Within HSE06@PBE, Hf4ZrSe10 (space group P-3m1) is found to have a calculated band gap of 0.98 eV. Measurements on Ga0.75Al0.25N (alloy, amorphous) find an optical gap of 4.1 eV (film, from transmission cutoff near 300 nm, UV-visible transmission). ordered Ga$_{0.75}$Al$_{0.25}$N (space group Pm) (Pm ordering, 38% unlike pairs) was studied in HSE06@PBE, where its calculated band gap equals 3.72 eV. Within HSE06@PBE, monoclinic CsHSO₄ (-1.5% biaxial strain in (100), no Poisson relaxation) is found to have a calculated band gap of 7.31 eV. As measured, WS2 (P63/mmc) has a band gap of 1.35 eV (2H, single crystal, 300 K, indirect, optical absorption). Within GW (G0W0@PBE), WS2 (space group P63/mmc) is found to have a calculated band gap of 1.27 eV. Ge$_2$SiN$_4$ (space group Cc) (-2% [010] uniaxial strain) was studied in DFT (r2SCAN), where its calculated band gap equals 3.21 eV. SbBP$_2$ (space group P3m1) was studied in MS2, where its calculated band gap equals 0.00 eV. When unstrained SiC (4H, P63mc) is measured, the band gap is 3.3 eV (indirect). 4H-SiC (+2.25% equibiaxial strain in (0001)) was studied in GW (G0W0@PBEsol), where its calculated band gap equals 2.98 eV. HfTiSi2 (space group P21/m) was studied in LAK, where its calculated band gap equals 0.00 eV. Experiment gives W0.5Mo0.5SSe (alloy, P63/mmc) an optical gap of 1.74 eV (nanostructure, UV-Vis absorbance). Within GFN1-xTB (tight binding), ordered W$_{0.5}$Mo$_{0.5}$SSe (space group P-6m2) (+1.2% equibiaxial strain in (0001)) (remark: doubtful: it relaxed to a cell whose proportions differ from the given one's by over 8%) is found to have a calculated band gap of 0.38 eV. Within DFT-PBE, AlZnInO$_4$ (space group R3m) (in the ScZnInO$_4$ lattice) is found to have a calculated band gap of 1.22 eV. In experiments on unstrained AgCl (Fm-3m), the band gap is 3.2 eV (298 K). Within GW (G0W0@PBE), AgCl (space group Fm-3m) (on the lattice of AgBr) is found to have a calculated band gap of 2.38 eV. Lu$_2$GaScO$_6$ (space group P4/mmm) (at a pressure of 10 GPa) was studied in hybrid DFT (HSE06), where its calculated band gap equals 4.20 eV. Within HSE03, C$_3$Si$_3$N$_8$ (space group P-6) is found to have a calculated band gap of 3.60 eV. Measurements on TiS2 (P-3m1) at ambient pressure find a band gap of 0.2 eV (approximate, degenerate semiconductor). TiS$_2$ (space group P6$_3$/mmc) (at a pressure of 4 GPa) was studied in PW91, where its calculated band gap equals 0.00 eV. Experiment gives unstrained Li2O (Fm-3m) a band gap of 8.0 eV. Within HSE06@PBE, Li$_2$O (space group Fm-3m) (+0.8% equibiaxial strain in (111)) is found to have a calculated band gap of 6.63 eV. Within HSE06@PBE, ordered W$_{0.75}$Mo$_{0.25}$O$_3$ (space group I4mm) (at a pressure of 6 GPa) is found to have a calculated band gap of 2.01 eV. Ca3Cu8 (space group Im-3m) was studied in DFT-PBEsol, where its calculated band gap equals 0.00 eV. ordered PbHf$_{0.5}$Ti$_{0.5}$O$_3$ (space group Fm-3m) (+0.75% equibiaxial strain in (001)) was studied in PBEsol0 (remark: doubtful: the step to a band edge, which was taken from another method's bands, may not hold here), where its calculated band gap equals 4.58 eV. Within DFT (LDA), GaB$_2$N$_2$P (space group Amm2) (in the AlB$_2$N$_2$P lattice) is found to have a calculated band gap of 0.85 eV. ordered Mg$_{0.75}$Cd$_{0.25}$O (space group Pm-3m) (-2% equibiaxial strain in (001)) was studied in PBE+D3(BJ), where its calculated band gap equals 1.02 eV. LaScSi$_2$O$_7$ (space group C2) (at a pressure of 8 GPa) was studied in DFT-PBE, where its calculated band gap equals 4.89 eV. Measurements on KBe2BO3F2 (R32) find an optical gap of 8.43 eV (UV absorption edge). KBBF (KBe2BO3F2) (space group R32) was studied in GLLB-SC, where its calculated band gap equals 10.93 eV. TiNbSi$_2$ (space group Cmmm) (+2.4% equibiaxial strain in (001)) was studied in WC, where its calculated band gap equals 0.00 eV. Within DFT (LDA), Cd$_2$ZnSSe$_2$ (space group Cm) (-1% equibiaxial strain in (100)) is found to have a calculated band gap of 0.51 eV. A sheet of WMoS4 was studied in DFT (LDA), where its calculated band gap equals 1.81 eV. Within DFT (r2SCAN), ordered Al$_{0.25}$Ga$_{0.75}$As$_{0.5}$Sb$_{0.5}$ (space group P1) (P1 ordering, 42% unlike pairs) (remark: doubtful: so small a gap may close between the k-points) is found to have a calculated band gap of 0.06 eV. CoPd$_2$Si$_6$ (space group Immm) (in the CoNi$_2$Si$_6$ lattice) was studied in DFT-PBEsol, where its calculated band gap equals 0.00 eV. Within DFT (r2SCAN), ordered Ge$_{0.25}$Si$_{0.75}$ (space group P3m1) (-3% equibiaxial strain in (0001)) is found to have a calculated band gap of 0.44 eV. CaH$_2$ (space group Pnma) (in the SrH$_2$ lattice) was studied in DFT-PBEsol, where its calculated band gap equals 2.73 eV. Within revPBE, Fe$_2$CoIn (space group P4/mmm) is found to have a calculated band gap of 0.00 eV. Within DFT-PBEsol, HgSnNAs (space group P3m1) is found to have a calculated band gap of 0.00 eV. ordered Sn$_{0.5}$Ge$_{0.5}$Se (space group R-3m) (-2.4% equibiaxial strain in (0001)) was studied in hybrid DFT (HSE06), where its calculated band gap equals 0.00 eV.